Computed values

With PBE+U, we obtain for F7 Fe1 Rb1 Zr1 in No. 63 an a of 6.647 Å, a cell length b of 11.19 Å and a lattice constant c of 8.339 Å.
With DFT-PBEsol, we obtain for TiIrSi2 in P21/m (+2.25% uniaxial strain along [001]) an a of 4.621 Å, a cell length b of 3.954 Å, a lattice constant c of 6.243 Å, a mass density of 8.754 g/cc, a mean nearest-neighbour distance of 2.428 Å and a minimum first-shell coordination distance d_min of Ti of 2.435 Å.
With DFT-PBE, we obtain for Ge1 Hf1 O8 Ti2 in No. 89 (under an applied pressure of 20 GPa) an a of 4.849 Å, a lattice constant c of 4.760 Å, a mass density of 7.043 g/cc, a mean nearest-neighbour distance of 1.902 Å, a minimum first-shell coordination distance d_min of Hf of 2.126 Å and a longest Hf–neighbour distance in the first coordination sphere of 2.126 Å.
Calculations on GaAl5N3P3 in P3m1 with DFT-PBEsol yield an a of 3.471 Å, a lattice constant c of 17.15 Å, a mass density of 3.151 g/cc and a mean nearest-neighbour distance of 2.036 Å.
Calculations on C5 Ge1 Si6 in No. 8 (-0.5% biaxial strain parallel to (001)) with DFT-PBE yield an a of 16.95 Å, a cell length b of 3.149 Å, a lattice constant c of 5.317 Å, a mass density of 3.525 g/cc, a mean nearest-neighbour distance of 1.929 Å and a minimum first-shell coordination distance d_min of C of 1.855 Å.
With PBE+U, we obtain for Pb2V4O9F2 in C2/m an a of 14.75 Å, a cell length b of 3.890 Å, a lattice constant c of 10.14 Å and a conventional unit cell angle β of 132.6 degrees.
With PBE+D3(BJ), we obtain for As2Se3 in C2/m (+2% uniaxial strain along [001]) an a of 13.19 Å, a cell length b of 3.732 Å, a lattice constant c of 9.462 Å, a mass density of 5.548 g/cc, a mean nearest-neighbour distance of 2.536 Å and a minimum first-shell coordination distance d_min of As of 2.463 Å. Experimentally, As2Se3 (C2/m) has a = 13.37, b = 3.73, c = 9.31 Å (powder, diffraction, on the paper's own axes). Experimentally, unstrained As2Se3 (amorphous) has a density of 4.63 g/cm³.
Calculations on Co2 Ir1 Ru1 in No. 12 (-1.6% [010] uniaxial strain) with DFT-PBE yield an a of 8.514 Å, a cell length b of 2.596 Å, a lattice constant c of 4.601 Å, a mass density of 13.63 g/cc, a mean nearest-neighbour distance of 2.580 Å and a minimum first-shell coordination distance d_min of Co of 2.576 Å.
With DFT-PBE, we obtain for YScSb4 in Amm2 (-2.4% biaxial strain in the (100) plane) an a of 4.612 Å, a cell length b of 4.210 Å, a lattice constant c of 16.11 Å, a mass density of 6.591 g/cc, a mean nearest-neighbour distance of 3.106 Å and a minimum first-shell coordination distance d_min of Sc of 3.107 Å.
With DFT-PBEsol, we obtain for ordered Hg0.5Zn0.5Te in No. 160 (+1.2% biaxial strain parallel to (0001)) an a of 4.501 Å, a lattice constant c of 21.66 Å, a mass density of 6.833 g/cc, a mean nearest-neighbour distance of 2.690 Å, a minimum first-shell coordination distance d_min of Te of 2.629 Å and a longest Te–neighbour distance in the first coordination sphere of 2.805 Å.
With DFT-PBEsol, we obtain for Ge1 N2 Zn1 in No. 160 (-1% [0001] uniaxial strain) an a of 3.190 Å, a lattice constant c of 15.60 Å, a mass density of 6.016 g/cc, a mean nearest-neighbour distance of 1.870 Å, a longest N–neighbour distance in the first coordination sphere of 2.063 Å and a mean transverse strain ε_trans of 0.219 %.
With DFT-PBE, we obtain for Fe1 Sc2 Si2 in No. 12 an a of 9.888 Å, a cell length b of 3.981 Å, a lattice constant c of 9.426 Å and a conventional unit cell angle β of 118.6 degrees.
Calculations on AgCuAl in Imm2 with DFT-PBEsol yield an a of 3.022 Å, a cell length b of 3.239 Å, a lattice constant c of 8.662 Å, a mass density of 7.772 g/cc, a mean nearest-neighbour distance of 2.593 Å and a minimum first-shell coordination distance d_min of Ag of 2.695 Å.
With DFT-PBEsol, we obtain for KCr3O8 in C2/m (+1% uniaxial strain along [001]) an a of 8.605 Å, a cell length b of 5.410 Å, a lattice constant c of 7.695 Å, a mass density of 3.003 g/cc, a mean nearest-neighbour distance of 1.763 Å and a minimum first-shell coordination distance d_min of Cr of 1.608 Å. In the lab, KCr3O8 (C2/m) shows a = 8.572, b = 5.463, c = 7.623 Å (X-ray powder diffraction, on the paper's own axes).
With DFT-PBE, we obtain for Hf1 Mo1 Si4 Ti2 in No. 25 (remark: doubtful) an a of 3.075 Å, a cell length b of 8.239 Å and a lattice constant c of 4.941 Å.
Calculations on TiWCo4 in F-43m with DFT-PBE yield an a of 6.619 Å, a mass density of 10.71 g/cc, a mean nearest-neighbour distance of 2.471 Å, a minimum first-shell coordination distance d_min of Ti of 2.743 Å and a longest Ti–neighbour distance in the first coordination sphere of 2.866 Å.
Calculations on Pt1 Re1 S4 in No. 10 (under an applied pressure of 4 GPa) with rev-vdW-DF2 yield an a of 4.877 Å, a cell length b of 3.291 Å, a lattice constant c of 6.317 Å, a mass density of 8.354 g/cc, a mean nearest-neighbour distance of 2.379 Å and a minimum first-shell coordination distance d_min of Re of 2.369 Å.
Calculations on La2 Lu1 O6 Y1 in No. 156 (-0.5% [0001] uniaxial strain) with DFT-PBE yield an a of 3.802 Å, a lattice constant c of 12.00 Å, a mass density of 7.048 g/cc, a mean nearest-neighbour distance of 2.314 Å, a minimum first-shell coordination distance d_min of O of 2.175 Å and a longest O–neighbour distance in the first coordination sphere of 3.118 Å.
Calculations on Ge5 Si2 Sn5 in No. 8 with DFT-PBE yield an a of 18.71 Å, a cell length b of 4.271 Å, a lattice constant c of 8.651 Å, a mass density of 5.001 g/cc, a mean nearest-neighbour distance of 2.549 Å and a conventional unit cell angle β of 103.3 degrees.
With DFT-PBEsol, we obtain for PdSeS in P21/c (-2.4% biaxial strain in the (010) plane) an a of 5.534 Å, a cell length b of 8.083 Å, a lattice constant c of 5.442 Å, a mass density of 5.934 g/cc, a mean nearest-neighbour distance of 2.263 Å and a minimum first-shell coordination distance d_min of Pd of 2.300 Å.
Calculations on phenacite-type Ge3N4 (-4.5% biaxial strain parallel to (0001)) with DFT-PBEsol yield an a of 7.729 Å, a lattice constant c of 3.185 Å, a mass density of 5.521 g/cc, a mean nearest-neighbour distance of 1.807 Å, a minimum first-shell coordination distance d_min of Ge of 1.796 Å and a longest Ge–neighbour distance in the first coordination sphere of 1.832 Å. Experiment gives unstrained Ge3N4 (P63/m) a = 8.038, c = 3.074 Å (powder). Experiment gives unstrained Ge3N4 (phase not stated) a density of 5.25 g/cm³ (300 K).
Calculations on Ag2 Fe1 Mn1 O3 in No. 19 with PBE+U yield an a of 6.425 Å, a cell length b of 6.648 Å and a lattice constant c of 10.18 Å.
Calculations on I2 P1 Pb1 Y1 in No. 187 with PBE+D3(BJ) yield an a of 4.496 Å, a lattice constant c of 11.87 Å, a mass density of 4.643 g/cc, a mean nearest-neighbour distance of 3.020 Å, a minimum first-shell coordination distance d_min of Y of 2.596 Å and a longest Y–neighbour distance in the first coordination sphere of 2.596 Å.
Calculations on Ba1 In1 Sc1 Si2 in No. 65 (+1.2% biaxial strain parallel to (001)) with DFT-PBE yield an a of 11.11 Å, a cell length b of 12.20 Å, a lattice constant c of 3.752 Å, a mass density of 4.615 g/cc, a mean nearest-neighbour distance of 2.802 Å and a minimum first-shell coordination distance d_min of Sc of 2.781 Å.